Simulation summary

cubic Laves phase ZrCr2
functional: revTPSS
energy of formation: 0.00 eV per atom

CrC6O6 (Pnma)
functional: DFT (PBEsol)
energy of formation: -0.74 eV per atom

K2B4O7 (P-1, no. 2)
functional: revTPSS
energy of formation: -2.39 eV per atom
experiment: K2B4O7 (phase not stated): formation enthalpy = -796.9 kcal/mol, or -2.658 eV/atom (polycrystal, 298 K, solution calorimetry)

Nd10OSe14 (I41/acd)
functional: HSEsol
energy of formation: -2.29 eV per atom

wulfenite (PbMoO4) (I41/a)
functional: DFT (PBEsol)
energy of formation: -1.84 eV per atom
experiment: formation enthalpy = -1051.9 kJ/mol (wulfenite, 298.15 K)

NaSb (P21/c, no. 14)
functional: r2SCAN meta-GGA
energy of formation: -0.46 eV per atom
experiment: formation enthalpy = -62.75 kJ/mol (298.15 K, National Bureau of Standards selected value)

ReSi (P213, no. 198)
functional: r²SCAN0
energy of formation: -0.41 eV per atom
experiment: formation enthalpy = -10.2 kcal/mol (cubic)

scheelite-type CaMoO4 (I41/a)
functional: LAK
energy of formation: -2.84 eV per atom
experiment: formation enthalpy = -1541.4 kJ/mol (single crystal, 298 K)

HgTe (F-43m)
functional: r2SCAN meta-GGA
energy of formation: -0.20 eV per atom
experiment: formation enthalpy = -7.6 kcal/mol (298 K)

antifluorite Rb2S (Fm-3m)
functional: vdW-DF-cx
energy of formation: -1.09 eV per atom
experiment: formation enthalpy = -361 kJ/mol (298 K)

otavite (CdCO3)
functional: B3LYP
energy of formation: -1.46 eV per atom
experiment: formation enthalpy = -750.6 kJ/mol

Ba2V4Te3O18 (C2/c, no. 15)
functional: HSE06, corrected for spin-orbit coupling
energy of formation: -2.12 eV per atom

ilmenite MgTiO3
functional: r2SCAN meta-GGA
energy of formation: -3.23 eV per atom
experiment: formation enthalpy = -1573 kJ/mol, or -3.2601 eV/atom (geikielite, rhombohedral, 298 K)

Li2In2GeSe6 (Cc)
functional: revPBE+D3
energy of formation: -0.68 eV per atom

HgSO4 (Pmn21, no. 31)
functional: BEEF-vdW
energy of formation: -0.94 eV per atom
experiment: formation enthalpy = -165 kcal/mol (298 K)

chalcocyanite (CuSO4)
functional: HSE06 hybrid DFT
energy of formation: -1.21 eV per atom
experiment: formation enthalpy = -184.36 kcal/mol, or -1.3324 eV/atom (chalcocyanite)

alpha-KYbW2O8
functional: PBE+D3
energy of formation: -2.45 eV per atom

monoclinic MoO2 (P21/c)
functional: r²SCAN+U
energy of formation: -2.05 eV per atom
experiment: formation enthalpy = -587.85 kJ/mol, or -2.0309 eV/atom (298 K)

Fe4O5 (Cmcm, no. 63)
functional: B3LYP
energy of formation: -1.63 eV per atom

TlCl (Pm-3m, no. 221)
functional: HSE06+D3
remark: D3 may have made this false
energy of formation: -1.09 eV per atom
experiment: formation enthalpy = -49.37 kcal/mol (298 K)

Cs2AgBiCl6 double perovskite (Fm-3m, no. 225)
functional: DFT (PBE)
energy of formation: -1.39 eV per atom

CrSi (P213, no. 198)
functional: RPBE
energy of formation: -0.25 eV per atom
experiment: formation enthalpy = -12.7 kcal/mol, or -0.275 eV/atom (298 K)

B2 ScRu
functional: HSE06 hybrid DFT
energy of formation: -0.66 eV per atom
experiment: formation enthalpy = -89 kJ/mol (give or take 0.023, by direct synthesis calorimetry)

CdSiP2 (I-42d)
functional: BEEF-vdW
energy of formation: -0.22 eV per atom
experiment: formation enthalpy = -108.8 kJ/mol

Ti2Ga (P63/mmc, no. 194)
functional: MS2
energy of formation: -0.45 eV per atom
experiment: formation enthalpy = -117 kJ/mol (give or take 0.015, by high-temperature direct synthesis calorimetry)

C15 Laves phase CeIr2
functional: DFT-LDA
energy of formation: -0.72 eV per atom

LaAu (Pnma)
functional: vdW-DF2
energy of formation: -0.99 eV per atom

TiAu2 (I4/mmm, no. 139)
functional: RPBE
energy of formation: -0.43 eV per atom

perovskite LaRhO3
functional: HSE06 hybrid DFT
energy of formation: -2.31 eV per atom

BeSO4 (I-4)
functional: MS2
energy of formation: -1.87 eV per atom
experiment: formation enthalpy = -2.0818 eV/atom (298 K)

ZrIrSn (P-62c)
functional: PET-OMATPES (a learned potential that was trained on r²SCAN), at its own relaxed structure and not DFT's
energy of formation: -0.84 eV per atom

α-ZrPt
functional: B3LYP
energy of formation: -1.33 eV per atom
experiment: formation enthalpy = -190 kJ/mol